Within DFT-PBEsol, orthorhombic KLaHf$_2$O$_6$ in #25 is found to have a CBM effective mass of 0.63 m₀.

GaAlN2 in P3m1 (+0.5% biaxial strain in the (0001) plane) was studied in DFT-r2SCAN, where its CBM effective mass equals 0.24 m₀.

Within DFT-PBEsol, CsRb3Se6 in Cm (-3% biaxial strain in the (001) plane) is found to have a CBM effective mass of 0.48 m₀.

Within DFT-PBE, monoclinic BiAlO$_3$ in #12 (remark: doubtful) is found to have a CBM effective mass of 1.01 m₀.

monoclinic YInSc$_4$Al$_2$N$_8$ in #8 was studied in DFT-PBE, where its CBM effective mass equals 0.36 m₀.

Within DFT-PBEsol, rhombohedral aluminum carbide in #166 (under biaxial strain of +4.5% in the (0001) plane, other dimensions fixed) is found to have a CBM effective mass of 0.30 m₀.

Within DFT-PBE, monoclinic Sc$_5$AlN$_6$ in #12 (remark: doubtful: the gap is so narrow that the bands may be inverted) is found to have a CBM effective mass of 0.22 m₀.

orthorhombic KCuZrS$_3$ in #63 (+2% biaxial strain parallel to (100)) was studied in DFT (LDA) (remark: doubtful), where its CBM effective mass equals 0.56 m₀.

monoclinic Ge$_3$SiO$_8$ in #5 (+1.6% biaxial strain parallel to (010)) was studied in DFT (LDA), where its CBM effective mass equals 0.52 m₀.

cubic lanthanum aluminate (+2% biaxial strain parallel to (111)) was studied in DFT-r2SCAN, where its CBM effective mass equals 0.58 m₀.

monoclinic GeSiN$_2$O in #9 (uniaxial strain ε = -2% along [010]) was studied in GLLB-SC, where its CBM effective mass equals 0.44 m₀.

Within r2SCAN+rVV10, tetragonal Sr$_2$AlTaO$_6$ (strontium aluminum tantalate) in #123 (in the unit cell of Sr$_2$ScTaO$_6$) (remark: doubtful) is found to have a CBM effective mass of 0.46 m₀.

Zr3GeO8 in C2/m was studied in DFT-PBEsol, where its CBM effective mass equals 0.63 m₀.

A sheet of Sn3Se4S2 (-1% uniaxial strain in its plane, at right angles to a shortest lattice vector) was studied in DFT-r2SCAN, where its CBM effective mass equals 0.34 m₀.

monoclinic InAlN$_2$ in #8 (uniaxial strain ε = -1.5% along [100]) was studied in RPBE, where its CBM effective mass equals 0.15 m₀.

zinc-blende cadmium selenide in #216 was studied in WC, where its CBM effective mass equals 0.04 m₀. When CdSe (F-43m) is measured, the electron mass is 0.119 m_e (film, doped, 10.5 nm, 4.2 K, cyclotron resonance).

Within DFT-PBEsol, tetragonal ZrTiO$_4$ (zirconium titanate) in #115 (remark: doubtful) is found to have a CBM effective mass of 1.06 m₀.

Within DFT-PBE, monoclinic Tl$_3$AsSe$_2$S in #8 (uniaxial strain ε = -0.8% along [001]) is found to have a CBM effective mass of 0.53 m₀.

Within PW91, tetragonal Na$_2$Li$_3$F$_5$ in #139 is found to have a CBM effective mass of 0.80 m₀.

Within DFT-PBE, monoclinic TaNb$_2$AsO$_{10}$ in #6 (in the unit cell of TaNb$_2$VO$_{10}$) is found to have a CBM effective mass of 1.33 m₀.

tetragonal Sc$_3$In$_2$N$_5$ in #139 (uniaxial strain ε = +1.5% along [001]) was studied in DFT-PBE, where its CBM effective mass equals 0.30 m₀.

monoclinic HgZn$_5$Te$_6$ in #8 (under biaxial strain of -3% in the (100) plane, other dimensions fixed) was studied in DFT (LDA), where its CBM effective mass equals 0.07 m₀.

Within LAK, trigonal ScInAlN$_3$ in #156 is found to have a CBM effective mass of 0.61 m₀.

Within DFT-PBEsol, tetragonal Li$_2$CdSiSe$_4$ in #82 is found to have a CBM effective mass of 0.24 m₀.

tetragonal BaAl$_2$ZrO$_6$ in #123 was studied in PW91, where its CBM effective mass equals 0.59 m₀.

Within DFT (LDA), 1T-SnSSe (-1% biaxial strain parallel to (0001)) is found to have a CBM effective mass of 0.29 m₀.

Within DFT (LDA), tetragonal TlYTe$_2$ in #140 is found to have a CBM effective mass of 0.23 m₀.

La3AgSiS7 in P63 was studied in PBE+D3(BJ), where its CBM effective mass equals 1.01 m₀.

orthorhombic AsNbO$_4$ in #33 (uniaxial strain ε = +2.4% along [001]) was studied in DFT-PBE, where its CBM effective mass equals 2.48 m₀.

Within DFT-PBEsol, NiWO4 in P2/c (+1.5% uniaxial strain along [001], other dimensions held) is found to have a CBM effective mass of 0.86 m₀.

Within DFT-PBEsol, rhombohedral SnSi$_4$C$_5$ in #160 (uniaxial strain ε = +3% along [11-20]) is found to have a CBM effective mass of 0.38 m₀.

Within DFT-PBE, monoclinic SnGeSiS$_6$ in #9 (at p = 1 GPa) is found to have a CBM effective mass of 0.54 m₀.